compound  space group  observed  method  remark  result
intermetallic MgRh4Ir3  C2/m  -  DFT-r2SCAN  -  imaginary part of the interband dielectric function at 0.5 eV 185; imaginary part of the interband dielectric function at 0.75 eV 127; imaginary part of the interband dielectric function at 1 eV 92; imaginary part of the interband dielectric function at 1.25 eV 67; imaginary part of the interband dielectric function at 1.5 eV 49; imaginary part of the interband dielectric function at 2 eV 31
intermetallic W2CoRh5  Amm2  -  DFT-r2SCAN  -  DOS(EF) 0.48 per eV per atom
intermetallic PdCu3Au7  P3m1  -  DFT-r2SCAN  -  DOS at the Fermi level (SOC included) 0.32 per eV per atom
intermetallic Ba3In4Bi4  Immm  -  r2SCAN+rVV10  -  electric field gradient Vzz at In -5.45 ×10²¹ V/m²; asymmetry parameter of the electric field gradient at In 0.92; In quadrupolar coupling magnitude 102 MHz; highest pure quadrupole resonance frequency of indium 15.7 MHz
Ge2 La6 Si1  Immm  -  DFT-r2SCAN  -  spectral width of the indefinite-permittivity range 0.00 eV; mean ε2 over 800–2500 nm (interband only, no Drude term) 38
intermetallic Ca3PdIn3Sn2  P-62m  -  DFT-r2SCAN  -  heat of formation -0.7 eV atom⁻¹
LaMgOsO6  P312  -  DFT-r2SCAN  -  average volume per atom 13 Å³ per atom
intermetallic V2Pd8Sn  C2/m  -  DFT-r2SCAN  -  largest spin magnetic moment in an atom-centered sphere 1.75 μB
Au2Sb  Cmcm  -  DFT-r2SCAN  -  Au-5d N(EF) per eV per Au atom 0.12; Sb-5s N(EF) per eV per Sb atom 0.038; Sb-5p N(EF) per eV per Sb atom 0.60
thallium yttrium fluoride Tl5YF8  I-4  -  DFT-HSE06  -  calculated smallest valence-to-conduction band separation at the same k-point 3.97 eV; calculated SOC-corrected band gap 3.78 eV; calculated spin-orbit-corrected direct band-gap energy 3.80 eV
copper rhodium selenide CuRh5Se8  F-43m  -  DFT-HSE06  -  largest absolute integrated magnetization in any Rh atomic sphere 0.56 μB
VPO4·H2O  C2/c  -  r2SCAN+U  -  electron DOS effective mass 7.3 m0; Nc at 300 K 4.9e+20 cm⁻³; E(next same-spin CB) − E(lowest CB) 0.00 eV; exchange splitting between the conduction band minima of the two spin channels 1.30 eV; hole mass 14 m0; DOS effective mass m*_DOS (holes) 12 m0
F1 Gd1 H1 I1  R-3m  -  r2SCAN+rVV10  -  Gd 5d electron count per atom (filled states) 1.6; centroid of the occupied Gd 5d PDOS (E_VBM = 0) -3.12 eV; Gd 4f electron count per atom (filled states) 7.1; centroid of the occupied Gd 4f PDOS (E_VBM = 0) -4.28 eV; H 1s electron count per atom (filled states) 1.2; centroid of the occupied H 1s PDOS (E_VBM = 0) -2.27 eV
calcium indium oxide  Fd-3m  CaIn2O4 (orthorhombic, Pnma): band gap = 3.88 eV (powder, diffuse reflectance)  DFT-HSE06  -  calculated smallest valence-to-conduction band separation at the same k-point 3.56 eV; calculated SOC-corrected band gap 3.56 eV
intermetallic Au6GaAl2  C2/c  -  DFT-r2SCAN  -  Al quadrupolar coupling magnitude 7.16 MHz; highest pure quadrupole resonance frequency of aluminum 2.03 MHz
rubidium neodymium actinium sulfide Rb3NdAc2S6  C2/m  -  r2SCAN+rVV10 shifted to the HSE06 gap  -  n(0) 2.09; electronic contribution to the dielectric constant 4.37; refractive index at 589 nm 2.18; optical birefringence (λ → ∞) 0.091; birefringence (λ = 589 nm) 0.111; V-number 16
LiPbTiF6  Cc  -  r2SCAN+U  -  separation of the two highest valence bands in the VBM spin channel 0.00 eV
γ-lithium beryllium silicate  -  -  DFT-r2SCAN  -  compression modulus 115 GPa
potassium praseodymium holmium selenide K3Pr2HoSe6  C2/m  -  r2SCAN+rVV10 shifted to the HSE06 gap  4f levels left out  photon energy at which the direct absorption coefficient reaches 1 μm⁻¹ 3.28 eV; calculated excess of the optical onset over the energy gap 0.63 eV; photon energy at which the direct absorption coefficient reaches 10 μm⁻¹ 3.41 eV; direct-transition absorption coefficient α(589 nm) 0.00 per μm; ideal PCE at 0.5 μm absorber thickness (direct transitions only) 2.0 %
B1 Sc4 Se3  Cmmm  -  DFT-r2SCAN  -  Sc 3d electron count per atom (filled states) 1.8; band center ε_3d − EF of occupied Sc states -2.90 eV; B 2p electron count per atom (filled states) 2.9; band center ε_2p − EF of occupied B states -1.43 eV; Se 4p electron count per atom (filled states) 4.8; band center ε_4p − EF of occupied Se states -4.54 eV
La4 S4 Te3  C2/m  -  r2SCAN+rVV10  -  average electron effective mass 0.56 m0
intermetallic ScMgZrRu  P4mm  -  DFT-r2SCAN  -  average Bader volume of Sc 12.9 Å³; average Bader volume of Mg 12.7 Å³; average Bader volume of Zr 25.6 Å³; average Bader volume of Ru 28.7 Å³
lead cadmium zinc fluoride PbCdZnF6  P-31c  -  DFT-HSE06  -  calculated band gap 5.2 eV
KPbSCl  R3m  -  r2SCAN+rVV10 shifted to the HSE06 gap  -  ordinary refractive index at 589 nm 2.35; refractive index for 589 nm light polarised parallel to the c-axis 2.18